First-principles data

When InP (space group P42/mnm) is calculated with r²SCAN+rVV10, the volume is 27 Å³ per atom. When InP (F-43m) is measured, the volume is 25.41 Å³/atom (diffraction). We ran r²SCAN+rVV10 on monoclinic Cs3TlW2S8 (space group Pc, No. 7) and found that its volume is 32 Å³ per atom. We ran r2SCAN meta-GGA on Th5InAs4 (space group Cmcm) and found that its volume is 28 Å³ per atom. We ran vdW-DF3-opt2 on 3R-NbS2 (space group R3m) and found that its volume is 19 Å³ per atom. We ran r²SCAN+rVV10 on trigonal Ca3In2S4 (space group P-3m1, No. 164) and found that its volume is 24 Å³ per atom. We ran r²SCAN+rVV10 on cubic IrIn16Sb16 (space group I-43m, No. 217) and found that its volume is 34 Å³ per atom. We ran r2SCAN meta-GGA on orthorhombic NiGaSn (space group Cmce, No. 64) and found that its volume is 17 Å³ per atom. When tetragonal GaAl3Sb4 (space group I-42m, No. 121) is calculated with r2SCAN meta-GGA, the volume is 29 Å³ per atom. We ran r²SCAN+rVV10 on rhombohedral Ta7Te4Se9 (space group R3, No. 146) and found that its volume is 23 Å³ per atom. When monoclinic Mo25As19 (space group Cm, No. 8) is calculated with r2SCAN meta-GGA, the volume is 17 Å³ per atom. When cubic CsNa2Si17 (space group Fd-3m, No. 227) is calculated with r2SCAN meta-GGA, the volume is 20 Å³ per atom. We ran r²SCAN+D4 on monoclinic Si3SbAs3 (space group C2/m, No. 12) and found that its volume is 24 Å³ per atom. When ZnGa2S4 (space group Fd-3m) is calculated with r2SCAN meta-GGA, the volume is 19 Å³ per atom. We ran HSE06 hybrid DFT on Al3Si2AsS2 (space group P3m1) and found that its volume is 23 Å³ per atom. We ran r2SCAN meta-GGA on rhombohedral Sr26SiO27 (space group R3m, No. 160) and found that its volume is 17 Å³ per atom. When monoclinic CuAlSi2TeSe5 (space group P2, No. 3) is calculated with r²SCAN+rVV10, the volume is 24 Å³ per atom. When orthorhombic HfTi2ZnGa6Al2 (space group Pmmm, No. 47) is calculated with r2SCAN meta-GGA, the volume is 16 Å³ per atom. When orthorhombic BaSr3Hf2O7S (space group Cmmm, No. 65) is calculated with r2SCAN meta-GGA, the volume is 17 Å³ per atom. When BeAl4B2O10 (space group Pc) is calculated with r2SCAN meta-GGA, the volume is 8 Å³ per atom. We ran r²SCAN+rVV10 on CsBa4Sr2TiRu4O18 (space group P-3m1) and found that its volume is 15 Å³ per atom. When orthorhombic YCuO3 (space group Pbcm, No. 57) (nonmagnetic calculation) is calculated with r2SCAN meta-GGA, the volume is 12 Å³ per atom. When monoclinic AgBi2O6 (space group C2/m, No. 12) is calculated with r2SCAN meta-GGA, the volume is 14 Å³ per atom. When rhombohedral Zr2TaWC4 (space group R-3m, No. 166) is calculated with r2SCAN meta-GGA, the volume is 12 Å³ per atom. When monoclinic Zn12As7Te2 (space group C2/m, No. 12) is calculated with r2SCAN meta-GGA, the volume is 22 Å³ per atom. We ran r²SCAN+rVV10 on Tl2CdGeTe4 (space group I-42m) and found that its volume is 32 Å³ per atom. Experiment gives it a volume of 31.08 Å³/atom (175 K, diffraction). When orthorhombic Ca7AgCu6O12Cl4 (space group Amm2, No. 38) is calculated with r²SCAN+rVV10, the volume is 13 Å³ per atom. We ran r2SCAN meta-GGA on Tl3O(BrO4) (space group P21) and found that its volume is 22 Å³ per atom. When cubic Pd2P (space group Pa-3, No. 205) is calculated with r2SCAN meta-GGA, the volume is 16 Å³ per atom. We ran r2SCAN meta-GGA on cubic TiPd6Ge (space group Fm-3m, No. 225) and found that its volume is 15 Å³ per atom. We ran r²SCANh on Ba24Mo7SeO48 (space group P-1) and found that its volume is 17 Å³ per atom. When rhombohedral Pd6Ga2Al5 (space group R-3m, No. 166) is calculated with r2SCAN meta-GGA, the volume is 15 Å³ per atom. We ran DFT (PBEsol) on B2 FeSi and found that its volume is 10 Å³ per atom.